DFT results

Within our DFT code (PBE), +0%-strained GaN heterostructure with four AlN and then three GaN monolayers, a top layer of TiC and indium in plane 2 of the channel (remark: planes in order from the GaN) is found to have a n_s of 0.000 10¹²/cm², a mean energy barrier height of 2.34 eV and a lowest buckling distance among the nitride planes of 0.59 Å. Experiment gives OsN2 (Pnnm) a bulk modulus of 358 GPa (synchrotron XRD in diamond-anvil cell). Within r2SCAN, osmium dinitride (space group Pnnm, orthorhombic) is found to have a bulk modulus K of 385 GPa. PtInCl7 (space group C222, orthorhombic) was studied in HSE06, where its computed bandgap equals 3.12 eV. Within HSE06, elpasolite Cs2NaYBr6 (space group Fm-3m, cubic) is found to have a computed bandgap of 5.47 eV. Pr3Pt2P (space group Cmmm, orthorhombic) was studied in r2SCAN, where its formation energy from the elements equals -1.32 eV/atom. plutonium monosulfide (space group R-3m, rhombohedral) was studied in the free ion's multiplets, where its effective paramagnetic moment μ_eff of the isolated f-electron ion at 300 K equals 1.4 μB. Within HSE (33% exact exchange) defect energies in mass action, GaAs, doped with 10^19.83 cm⁻³ Be, grown at 875 °C with anion share 0.6 is found to have a base-10 logarithm of the hole concentration per cm³ of 19.83, a log₁₀ of the solubility C_sol in cm⁻³ of 20.08 and a thermodynamic supersaturation of -0.123 eV. Within Quantum ESPRESSO (ultrasoft), Ir/Co3/Cu2 is found to have an electronic work function φ of 4.66 eV and a cap work of separation of 3.75 J m⁻². Experiment gives ZnAl2S4 (Fd-3m) a density of 3.28 g/cm³ (spinel, X-ray density). ZnAl2S4 (space group Fd-3m) was studied in r2SCAN, where its mass density equals 3.27 g/cm3, its energy above the convex hull of competing phases equals -27 meV/atom and its crystal binding energy relative to isolated atoms equals 4.13 eV/atom. TiTa2O7 (space group I-4m2, tetragonal) was studied in r2SCAN, where its mass density equals 6.62 g/cm3, its energy above the convex hull of competing phases equals 18 meV/atom and its crystal binding energy relative to isolated atoms equals 7.19 eV/atom. Ta2Be (space group I4/mcm, tetragonal) was studied in r2SCAN, where its atomic volume equals 14.8 Å3/atom. Within PET-MAD corrected by r2SCAN, by classical dynamics, Pb8Zn3F22 (space group P1) (element: F, temperature: 800, vacancies: 0) is found to have a log D_tr (or upper bound) for F in the ideal lattice from DFT-corrected MLIP MD at T = 800 K of -6.11 cm²/s, a log F-ion conductivity (or upper bound) of the defect-free crystal at 800 K of -0.80 log₁₀ of S/cm and an Arrhenius activation energy of fluorine diffusivity in the pristine bulk crystal from MD simulations using a DFT-corrected machine-learning potential of 0.65 eV. LaCuC (space group P4_2/mmc, tetragonal) was studied in r2SCAN, where its magnetic moment equals 0.00 μ_B/atom. TiN (B1) for N richness = 0.7 was studied in VASP (PBEsol), where its share of {100} facets equals 100 %, its average work function Φ_avg equals 3.11 eV and its average of the surface stress equals 4.50 N/m. The (0001) surface of KZr4Se5 (space group P63/mmc) was studied in r2SCAN, where its E_surf equals 0.87 J m⁻². As measured, As4O6 (Fd-3m) has a density of 3.865 g/cm³ (arsenolite, X-ray density) and a cohesive energy of 4.1007 eV per atom (arsenolite, 0 K). arsenolite (As4O6) (space group Fd-3m) was studied in r2SCAN, where its mass density equals 3.72 g/cm3, its energy above the convex hull of competing phases equals -114 meV/atom and its crystal binding energy relative to isolated atoms equals 4.11 eV/atom. Na4TiO4 (space group P-1) was studied in r2SCAN, where its magnetic moment equals 0.00 μ_B/atom. Within our DFT code (PBEsol), HfO2: monoclinic HfO2 with 1 C, 1 N and 1 H added, and 1 O removed, structure 88c306 is found to have an energy relative to the initial configuration of 0.04 eV. Within r2SCAN+rVV10, 1T-Sc2CCl2 (space group P-3m1, trigonal) (remark: no self-trapped carrier was found) is found to have a hole self-trapping energy of 0.00 eV. Within the study of doping limits (r2SCAN, against HSE06's band edges), rutile tin dioxide is found to have an n-type Fermi-level limit below E_C of -2.45 eV and a p-type pinning level E_pin − E_VBM of 0.57 eV. Sm2O2Te (space group I4/mmm, tetragonal) was studied in r2SCAN (remark: 4f levels left out), where its computed min. direct gap equals 2.67 eV. Within r2SCAN+rVV10, Sr2InN (space group Cmcm, orthorhombic) is found to have a formation energy from the elements of -0.68 eV/atom. Within our DFT code (PBE), Au on Pt(111) is found to have a minimum exchange energy with the second layer of 0.21 eV, a residual of OH from the linear scaling relationship (LSR) of 0.13 eV, an oxygen reduction overvoltage of 0.723 V and an electrochemical dissolution potential of 1.58 V. 1T-GeTe2 (space group P-3m1) was studied in r2SCAN+rVV10, where its formation energy from the elements equals 0.08 eV/atom. WSeS (space group Pnma) was studied in r2SCAN+rVV10, where its atomic volume equals 19.5 Å3/atom. Within PBE, the (110) Ba2PtAu surface (space group Fm-3m, cubic) is found to have a vacuum work function of 2.26 eV. SiO2: α-quartz with 1 C and 2 H added, in charge state +2, structure 60b75d was studied in our DFT code (PBEsol), where its energy relative to the initial configuration equals -4.28 eV. Within r2SCAN, the (001) PrNi2Si2 surface (space group I4/mmm, tetragonal) is found to have a r2SCAN molecular adsorption energy of NH3 of -0.75 eV. Within VASP (mBJ), an Al3InAs4 region 0.6 µm thick with a doping level of 2 × 10¹⁵ cm⁻³ is found to have a V_BR of 32.7 V and a v_drift of electrons at breakdown of 0.510 10⁷ cm/s. In the lab, Mn2Sb (P4/nmm) shows a formation enthalpy of -7.8 kcal/mol (298 K). Within r2SCAN, tetragonal dimanganese antimonide (space group P4/nmm, tetragonal) is found to have a formation energy from the elements of -0.17 eV/atom. tetragonal SrTiO3 (space group I4/mcm) was studied in DD-r2SCANH with spin-orbit coupling, where its energy by which the lowest direct gap exceeds the band gap with the DD-r2SCANH functional equals 0.00 eV. Within our DFT code (r2SCAN), BAs with a BP content of 50% and silicon doping of 10^17.5 cm⁻³, for a growth temperature of 900 °C and an anion share of 0 is found to have a base-10 logarithm of the hole concentration per cm³ of 17.40, an acceptor level E_A of 0.0608 eV and a thermodynamic supersaturation of -0.575 eV.